Calculated properties

Q: What does r²SCAN give for In1 Lu1 O8 V2 (I-4, no. 82) (remark: without LO-TO splitting)?
A: The top zone-centre optical mode is 836 cm^-1.

Task: estimate the r²SCAN result for Ga2 Li1 Rb1 S4 (I-4, no. 82) (+2% (100) biaxial strain) (remark: without LO-TO splitting).
Answer: top zone-centre optical mode 365 cm^-1

Experimentally, CuAsS (Pnma) has a formation enthalpy of -64.3 kJ/mol, or -0.222 eV per atom (at 298 K, by electromotive force measurements).
Q: What does GGA-PBEsol give for lautite (CuAsS)?
A: The formation energy per atom is -0.2 eV/atom.

Task: estimate the PET-OMat-S (machine-learned potential) result for Mo1 Ti5 (Cmmm, no. 65).
Answer: formation energy per atom 0.0 eV/atom

Q: What does PET-OMat-S+D3(BJ) (machine-learned potential) give for Cd3 S1 Te3 Zn1 (R3m, no. 160)?
A: The G_H is 14.75 GPa, the Young's modulus (Voigt–Reuss–Hill average) is 39.88 GPa, the stiffness matrix element C11 is 68.31 GPa, the stiffness matrix element C12 is 33.54 GPa, the stiffness matrix element C13 is 30.51 GPa and the stiffness matrix element C33 is 78.60 GPa.

Task: estimate the r²SCAN result for Ti3MoGa2 (P4/mmm).
Answer: average volume per atom 16 Å3/atom

Q: What does HSE give for tetragonal Fe2B (remark: without LO-TO splitting)?
A: The top zone-centre optical mode is 574 cm^-1.

Task: estimate the GGA-PBEsol result for Ca5 Mg1 S1 Se5 (Cm, no. 8).
Answer: low-frequency dielectric constant 14

Task: estimate the GGA-PBEsol result for Ga1 In1 S1 Se2 (Cc, no. 9).
Answer: formation energy per atom -0.5 eV/atom

Experiment gives Hg1 Te1 (F-43m) a volume of 33.85 Å³/atom (diffraction).
Task: estimate the GGA-PBEsol result for Hg1 Te1 (Pmmn, no. 59).
Answer: average volume per atom 38 Å3/atom

Q: What does HSE12 give for Al1 Ni2 Pd1 (P4/mmm, no. 123) (at 5 GPa) (remark: doubtful: the cell isn't fully relaxed)?
A: The mean density of states in a window of roughly ±0.2 eV centred on E_F is 0.218 states/eV per atom, the degree of spin polarisation around E_F is -25.98 % and the highest spin magnetic moment among all atomic sites is 0.553 Bohr magnetons.

Task: estimate the rev-vdW-DF2 result for Ge4 S1 Se1 Te2 (R3m, no. 160) (-1.5% (0001) biaxial strain).
Answer: average volume per atom 25 Å3/atom

Q: What does vdW-DF-cx give for YScSn2 (Pm)?
A: The mean density of states in a window of roughly ±0.4 eV centred on E_F is 0.593 states/eV per atom.

Q: What does GGA-PBEsol give for Au1 Ba1 Zn2 (R3m, no. 160) (lattice fixed to that of BaCuZn2)?
A: The intrinsic resistivity at 300 K is 30 μΩ-cm.

Q: What does GGA-PBEsol give for Rh6 Ti1 W1 (P-6m2, no. 187)?
A: The bulk modulus B is 291 GPa.

Q: What does PET-OMAD-S (machine-learned potential) give for Al1 Nb1 W2 (P42/mmc, no. 131)?
A: The stiffness matrix element C44 is 84.94 GPa, the Voigt-Reuss-Hill Poisson ratio ν_VRH is 0.288, the longitudinal sound speed in the polycrystalline material is 5.202 km/s, the transverse sound velocity v_t of the polycrystalline aggregate is 2.837 km/s and the elastic-constant Debye temperature T_D is 376.1 K.

Task: estimate the HSE result for Ag1 Cu1 Hg1 Se4 Si1 (I-4, no. 82).
Answer: conduction-band effective mass 0.10 mₑ

Task: estimate the DFT-LDA result for Ge1 P1 Pd2 Sr1 (I4mm, no. 107).
Answer: theoretical electronic band gap 0.0 eV

Q: What does PET-MAD-S 1.6 (machine-learned potential) give for Cl5 Fr2 O1 W1 (I4mm, no. 107) (at 2 GPa)?
A: The minimum optical phonon frequency ω_min at the Γ point (imaginary modes negative) is 12.74 cm^-1.

Q: What does SevenNet-l3i5 (machine-learned potential) give for Co2 Ge2 Sr1 (I4/mmm, no. 139)?
A: The formation energy per atom is -0.4 eV/atom.

Q: What does GGA-PBEsol give for Al1 Ga1 O8 P2 (C2, no. 5)?
A: The average volume per atom is 15 Å3/atom.

Task: estimate the r2SCAN+D3(BJ) result for S1 Sb8 Te11 (Pm, no. 6).
Answer: ⟨d_NN⟩ for S 2.523 angstrom and ⟨d_NN⟩ for Te 2.874 angstrom

Task: estimate the PET-OMAD-S (machine-learned potential) result for Mg5SSe4 (Immm) (remark: without LO-TO splitting).
Answer: top zone-centre optical mode 302 cm^-1

Task: estimate the PET-MAD-S 1.6 (machine-learned potential) result for Mo1 Nb3 W4 (Cm, no. 8).
Answer: minimum optical phonon frequency ω_min at the Γ point (imaginary modes negative) 127.2 cm^-1

Task: estimate the MACE-MPA-0 (machine-learned potential) result for Be2 Cd1 Se3 (Cc, no. 9).
Answer: elastic-constant Debye temperature T_D 301.8 K

Q: What does r²SCAN give for Ru3Rh (P63/mmc)?
A: The mean density of states in a window of roughly ±0.2 eV centred on E_F is 0.850 states/eV per atom.

Q: What does optB86b-vdW give for Nb3 Ta2 Ti1 (P4/mmm, no. 123) (ε_[110] = -3%, uniaxial)?
A: The mean density of states in a window of roughly ±0.2 eV centred on E_F is 1.673 states/eV per atom.

Task: estimate the GGA-PBEsol result for Cu2 S3 Se1 Si1 (P1, no. 1).
Answer: average volume per atom 19 Å3/atom

Task: estimate the BEEF-vdW result for Ba2 Ga1 Hg3 (Pmm2, no. 25) (lattice fixed to that of Ba2Ag3Ga) (remark: doubtful).
Answer: mean density of states in a window of roughly ±0.2 eV centred on E_F 0.742 states/eV per atom

Task: estimate the r2SCAN+rVV10+SOC result for Br3 Cs1 Sr1 (Pnma, no. 62).
Answer: formation energy per atom -2.5 eV/atom

Q: What does MACE-MPA-0 (machine-learned potential) give for Ga1 Ir2 Zr1 (I4/mmm, no. 139) (lattice fixed to that of TiIr2Ga)?
A: The minimum optical phonon frequency ω_min at the Γ point (imaginary modes negative) is 127.4 cm^-1.

Task: estimate the GGA-PBEsol result for PtPdSi (F-43m).
Answer: formation energy per atom -0.7 eV/atom